Calculated properties

GGA-PBE predicts that HfTiSi4 [#22] has an atomic volume of 15.3 Å³ per atom.
optB88-vdW predicts that Ga2AsN [#115] has an atomic volume of 17.5 Å³ per atom.
r²SCAN gives tetragonal SrTiO3 an atomic volume of 12.0 Å³ per atom. Experiment gives it a volume of 11.84 Å³/atom (diffraction).
SevenNet-l3i5 (machine-learned potential) gives CdSnHg2S4 [#123] an atomic volume of 22.2 Å³ per atom.
MACE-MPA-0 (machine-learned potential) predicts that GeSn3O8 [#71] has an atomic volume of 11.8 Å³ per atom.
GGA-PBEsol gives Ba4Mg2P3Cl3 [#12] an atomic volume of 31.2 Å³ per atom.
PET-OMat-S (machine-learned potential) gives InGaAs2 [#156] an atomic volume of 26.8 Å³ per atom.
SevenNet-0 (machine-learned potential) predicts that HfZrSn2O8 [P222] has an atomic volume of 11.7 Å³ per atom.